Simulation summary

[HSE06+D3] calciotantite (CaTa₄O₁₁): V/N = 12.6 Å³/atom; vs experiment: volume 12.81 Å³/atom (diffraction)
[BLYP] C15 ZrCo₂ in Fd-3m: V/N = 14.2 Å³/atom; vs experiment: volume 13.89 Å³/atom (diffraction)
[HSEsol] NaCrSi₂O₆ pyroxene: V/N = 10.3 Å³/atom; vs experiment: volume 10.50 Å³/atom (297 K, diffraction)
[revPBE] tetragonal Na₂Ti₂Sb₂O in I4/mmm: V/N = 21.3 Å³/atom; vs experiment: volume 20.40 Å³/atom (diffraction)
[revPBE+D3] Gd3Ga5O12 in Ia-3d: V/N = 12.0 Å³/atom; vs experiment: volume 11.87 Å³/atom (diffraction)
[AM05] orthorhombic LaTe₃ in Cmcm: V/N = 32.7 Å³/atom
[RPBE] antifluorite Li₂Te in Fm-3m: V/N = 24.0 Å³/atom; vs experiment: volume 22.93 Å³/atom (diffraction)
[DFT-r2SCAN] tetragonal Mo5Si3 in I4/mcm: V/N = 14.3 Å³/atom; vs experiment: volume 14.17 Å³/atom (diffraction)
[optB88-vdW] orthorhombic IrSe₂ in Pnma: V/N = 20.4 Å³/atom; vs experiment: volume 19.35 Å³/atom (diffraction)
[B3LYP] orthorhombic CrCl₂ in Pnnm: V/N = 28.2 Å³/atom; vs experiment: volume 22.88 Å³/atom (diffraction)
[optB88-vdW] monoclinic KInSe₂ in C2/c: V/N = 32.0 Å³/atom; vs experiment: volume 31.17 Å³/atom (diffraction)
[AM05] fcc Rh: V/N = 13.4 Å³/atom; vs experiment: volume 13.75 Å³/atom (diffraction)
[LAK] beta-Mg₂Si: V/N = 21.0 Å³/atom; vs experiment: volume 21.34 Å³/atom (diffraction)
[optB88-vdW] stannite Cu2CdSnSe4 in I-42m: V/N = 25.3 Å³/atom; vs experiment: volume 24.26 Å³/atom (diffraction)
[DFT-PBE] monoclinic Bi₃O₄Cl in C2/c: V/N = 19.9 Å³/atom; vs experiment: volume 18.66 Å³/atom (293 K, diffraction)
[RPBE] Bi4Ge3O12 in I-43d: V/N = 17.1 Å³/atom; vs experiment: volume 15.22 Å³/atom (diffraction)
[r2SCAN+rVV10] rock-salt NaI: V/N = 32.7 Å³/atom; vs experiment: volume 33.90 Å³/atom (diffraction)
[HSEsol] beta-UO3 in P21: V/N = 15.0 Å³/atom; vs experiment: UO3 (Pm-3m): volume 18.06 Å³/atom (diffraction)
[RPBE] monoclinic TaNi₃: V/N = 12.7 Å³/atom; vs experiment: TaNi3 (Pmmn): volume 12.22 Å³/atom (diffraction)
[PBE+D3] chalcopyrite AgFeSe₂: V/N = 22.9 Å³/atom
[BLYP] monoclinic Ca₄GdO(BO₃)₃ in Cm: V/N = 13.2 Å³/atom; vs experiment: volume 12.49 Å³/atom (diffraction)
[vdW-DF-cx] TmNi2B2C in I4/mmm: V/N = 10.5 Å³/atom
[HSE06+D3] cubic V in Im-3m: V/N = 12.5 Å³/atom; vs experiment: volume 13.83 Å³/atom (298 K, diffraction)
[revPBE] half-Heusler HfCoSb: V/N = 18.9 Å³/atom
[DFT-PBEsol] rock-salt YN: V/N = 14.3 Å³/atom; vs experiment: volume 14.65 Å³/atom (diffraction)
[HSE06+D3] L21 Co₂MnGe: V/N = 11.2 Å³/atom
[PET-MAD (a learned potential that was trained on r2SCAN), at its own relaxed structure and not DFT's] cubic Laves phase MgCu₂: V/N = 14.0 Å³/atom; vs experiment: volume 14.42 Å³/atom (diffraction)
[RPBE] B1 HfC: V/N = 12.8 Å³/atom
[r2SCAN+D3] orthorhombic Ba₃Dy₂P₄S₁₆ in Pbcn: V/N = 24.6 Å³/atom; vs experiment: volume 24.72 Å³/atom (293 K, diffraction)
[rev-vdW-DF2] beta-SrCN2 in R-3m: V/N = 17.1 Å³/atom; vs experiment: volume 17.12 Å³/atom (293 K, diffraction)
[MACE-MPA-0 (a learned potential that was trained on PBE), at its own relaxed structure and not DFT's] monoclinic OsGe₂ in C2/m: V/N = 15.9 Å³/atom
[r2SCAN+rVV10] cubic Laves phase ZrZn₂: V/N = 16.4 Å³/atom; vs experiment: volume 16.86 Å³/atom (diffraction)